Nb2TaVO8 in Cmm2 | r²SCAN (remark: not the ground state) | calculated bandgap energy 0.00 eV
BaZn2PAs in P3m1, on the lattice of SrZn2PAs | PBEsol | calculated bandgap energy 0.42 eV
molybdenum trioxide in Pna2₁, +0.75% shear strain between [001] and [010] | LDA | calculated bandgap energy 1.54 eV; vs lab value: unstrained MoO3 (Pnma): optical gap 3.05 eV (direct edge, optical spectra)
ordered Ga₀.₂₅Al₀.₇₅N in Cm | HSE03 | calculated bandgap energy 4.66 eV; vs lab value: Ga0.25Al0.75N (alloy, wurtzite, P63mc): band gap 5.25 eV (film, 300 K, deep-UV photoluminescence)
TiMo in Cmmm, +1.2% shear strain between [100] and [010] | PBEsol | calculated bandgap energy 0.00 eV
Zr₄CN₃ in Cmmm | revTPSS | calculated bandgap energy 0.00 eV
WMoS₂Te₂ in P-6m2, +1.6% biaxial strain in the (0001) plane | LDA | calculated bandgap energy 0.00 eV
Ag₂CuAl in P3m1, at 2.5 GPa | LDA | calculated bandgap energy 0.00 eV
NaLiI₆O₁₆ in P-4 | r2SCAN+D3(BJ)-ATM | calculated bandgap energy 3.46 eV
TiSnNbS₆ in P3m1, -1% uniaxial strain along [11-20] | LDA | calculated bandgap energy 0.00 eV
In2O3 in Pbcn | PBE0@PBE | calculated bandgap energy 3.12 eV; vs lab value: In2O3 (bixbyite, Ia-3): band gap 2.75 eV (indirect)
PbSiAs2 in R3m | vdW-DF-C09 | calculated bandgap energy 0.00 eV
V3MoO6 in R3, +2.4% biaxial strain in the (0001) plane | LDA (remark: doubtful) | calculated bandgap energy 0.00 eV
4H-zinc sulfide, -0.8% biaxial strain in the (0001) plane | HSE03 | calculated bandgap energy 3.30 eV; vs lab value: unstrained ZnS (4H, P63mc): band gap 3.85 eV
LiBeAs in P4/nmm, +1% uniaxial strain along [100] | PBE | calculated bandgap energy 0.89 eV
Rb₆ClBr₅ in C2/m, -0.5% biaxial strain in the (100) plane | PBEsol | calculated bandgap energy 4.12 eV
NbTi₂Si₆ in C222 | RPBE | calculated bandgap energy 0.00 eV
RbO₄Cl in F-43m, on the lattice of CsO4Cl | HSE06 | calculated bandgap energy 6.70 eV
ScAl₅N₆ in R3 | PBEsol | calculated bandgap energy 3.78 eV
gallium arsenide | LDA | calculated bandgap energy 0.50 eV; vs lab value: band gap 1.43 eV (sphalerite, at Γ)
MnCoPt3Pd3 in P-4m2 | WC | calculated bandgap energy 0.00 eV
VTiSi₂ in Cmmm | LDA (VWN) | calculated bandgap energy 0.00 eV
Zn₂GeSe₃ in P3m1 | HSE06 | calculated bandgap energy 1.41 eV
NbTi₂Si₂Ge in P2/m, +1.5% biaxial strain in the (001) plane | r²SCAN | calculated bandgap energy 0.00 eV
ordered Si₂.₅Ge₀.₅N₄ in Pm, +1.5% biaxial strain in the (001) plane | vdW-DF-cx | calculated bandgap energy 3.64 eV
Y₂NBr₃ in Ibam, at 3 GPa | PBE0@PBE | calculated bandgap energy 4.95 eV
Ag₃PS₃ in R3c | HSE06@PBE | calculated bandgap energy 2.04 eV
ordered W₀.₅Mo₀.₅N in P3m1, -3% biaxial strain in the (10-10) plane | LDA | calculated bandgap energy 0.00 eV
Sr₃HfTi₂O₉ in P4/mmm, +0.8% biaxial strain in the (110) plane | HSE06 | calculated bandgap energy 3.21 eV
low cristobalite (silica), -0.5% uniaxial strain along [001] | PW91 | calculated bandgap energy 5.59 eV; vs lab value: unstrained SiO2 (amorphous, fused silica): band gap 9.0 eV (298 K)
TlGaF₄ in I-4m2 | r²SCAN | calculated bandgap energy 4.47 eV
CGeSi₁₄ in P-42m | PBEsol (remark: doubtful: the gap is so narrow that the bands may be crossed or inverted) | calculated bandgap energy 0.03 eV